1. SrSn2Si2 (P-3m1): PBEsol ρ 4.881 g/cm^3, average nearest-neighbour interatomic distance 2.787 Å, lattice parameter a 4.695 Å, length of lattice vector c 6.793 Å, avg. NN distance at the Sn site (4 neighbors) 2.747 Å
2. ScInN$_{2}$ (P$\bar{4}$m2), ε$_{biax}$ = +1% in the (001) plane, all other strains zero: PBEsol computed energy gap 1.20 eV
3. wurtzite ZnO: r2SCAN computed energy gap 1.23 eV [experiment: band gap 3.37 eV (wurtzite)]
4. NbMo2 (P-3m1): PBEsol (remark: without LO-TO splitting) maximum zone-center phonon frequency (no LO-TO splitting) 239 cm-1
5. CaBe$_{2}$Sb$_{2}$ (P$\bar{3}$m1): PBEsol (remark: doubtful: the cell is unstable against strain in DFT) elastic stiffness constant C$_{11}$ 121.0 GPa, elastic stiffness constant C$_{12}$ 31.33 GPa, elastic stiffness constant C$_{13}$ 30.43 GPa, elastic stiffness constant C$_{33}$ 98.00 GPa, elastic stiffness constant C$_{44}$ -25.47 GPa
6. TiPdGe (F-43m): PET-OMat-S+D3(BJ) (machine-learned potential) B$_{0}$ 153 GPa
7. monoclinic HfO$_{2}$ (P2$_{1}$/c): PBE mean atomic volume 11.8 Å^3/atom [experiment: volume 11.53 Å³/atom (diffraction)]
8. β-cristobalite SiO$_{2}$ (I$\bar{4}$2d): PBEsol computed direct gap E$_{g}$,dir 5.873 eV [experiment: SiO2 (P42/mnm): optical gap 8.75 eV (single crystal, 290 K, optical absorption threshold)]